Simulation summary

ZrCl₄ (P2/c), -2.4% (001) biaxial strain by PBE+D3(BJ) -> length of lattice vector a 6.174 Å, lattice parameter b 7.229 Å, lattice constant c 6.231 Å, crystallographic density D_x 2.901 g cm⁻³, mean nearest-neighbor separation 2.394 Å, min. Zr–1NN distance 2.324 Å; vs measured: ZrCl4 (P2/c): a = 6.361, b = 7.407, c = 6.256 Å (X-ray diffraction, on the paper's own axes); unstrained ZrCl4 (monoclinic, P2/c): density = 2.803 g/cm³ (288 K)
ZnPtO3 (Cmcm), at 6 GPa by r2SCAN meta-GGA -> length of lattice vector a 3.022 Å, lattice parameter b 9.432 Å, lattice constant c 7.013 Å, crystallographic density D_x 10.25 g cm⁻³, mean nearest-neighbor separation 2.012 Å, min. Zn–1NN distance 2.025 Å
Ti2Se2STe (P3m1) by PBE+D3(BJ) -> length of lattice vector a 3.439 Å, lattice constant c 12.58 Å, crystallographic density D_x 5.326 g cm⁻³, mean nearest-neighbor separation 2.545 Å, min. S–1NN distance 2.426 Å, longest S–X distance (X = first-shell neighbor) 2.426 Å
InGaO₃ (R32) by DFT (PBEsol) -> length of lattice vector a 5.272 Å, lattice constant c 13.89 Å, crystallographic density D_x 6.931 g cm⁻³, mean nearest-neighbor separation 2.028 Å
Ti3VSi4 (Pmmm) by DFT (PBE) -> length of lattice vector a 3.534 Å, lattice parameter b 4.259 Å, lattice constant c 7.559 Å, crystallographic density D_x 4.479 g cm⁻³, mean nearest-neighbor separation 2.574 Å, min. V–1NN distance 2.557 Å
hexagonal ZnTe (P6₃mc) by DFT (PBE) -> length of lattice vector a 4.360 Å, lattice constant c 7.172 Å, crystallographic density D_x 5.428 g cm⁻³, mean nearest-neighbor separation 2.675 Å, shortest interatomic distance involving Zn 2.675 Å; vs measured: a = 4.31, c = 7.09 Å (wurtzite, 298 K); ZnTe (sphalerite type, F-43m): density = 5.641 g/cm³ (298 K, X-ray diffraction)
Ti₂TaNbCo₈ (R3m), 2.5 GPa by DFT (PBEsol) -> length of lattice vector a 4.659 Å, lattice constant c 22.82 Å, crystallographic density D_x 9.767 g cm⁻³, mean nearest-neighbor separation 2.433 Å, min. Co–1NN distance 2.309 Å, longest Co–X distance (X = first-shell neighbor) 2.806 Å
In₂TeS (Fmmm), -0.8% uniaxial deformation along [001] by r2SCAN meta-GGA -> length of lattice vector a 6.993 Å, lattice parameter b 11.78 Å, lattice constant c 11.67 Å, crystallographic density D_x 5.380 g cm⁻³, mean nearest-neighbor separation 2.830 Å, min. S–1NN distance 2.504 Å
KLaZrTiO₆ (P2/m), 1.5 GPa by DFT (PBE) -> length of lattice vector a 5.598 Å, lattice parameter b 4.057 Å, lattice constant c 5.789 Å, crystallographic density D_x 5.218 g cm⁻³, mean nearest-neighbor separation 2.128 Å, min. Zr–1NN distance 2.029 Å
GaSc₃O₆ (R3̄), 6 GPa by DFT (PBE) -> length of lattice vector a 5.258 Å, lattice constant c 14.46 Å, crystallographic density D_x 4.324 g cm⁻³, mean nearest-neighbor separation 2.024 Å, min. Ga–1NN distance 2.012 Å, longest Ga–X distance (X = first-shell neighbor) 2.012 Å
Ta₃W₂Ru₅ (P2/m), 8 GPa by DFT (PBE) -> length of lattice vector a 6.899 Å, lattice parameter b 2.970 Å, lattice constant c 7.479 Å, crystallographic density D_x 15.49 g cm⁻³, mean nearest-neighbor separation 2.618 Å, min. W–1NN distance 2.615 Å
GaAl₄Sb₅ (Imm2), +2% uniaxial deformation along [010] by DFT (PBEsol) -> length of lattice vector a 4.357 Å, lattice parameter b 22.21 Å, lattice constant c 6.091 Å, crystallographic density D_x 4.432 g cm⁻³, mean nearest-neighbor separation 2.667 Å, min. Al–1NN distance 2.670 Å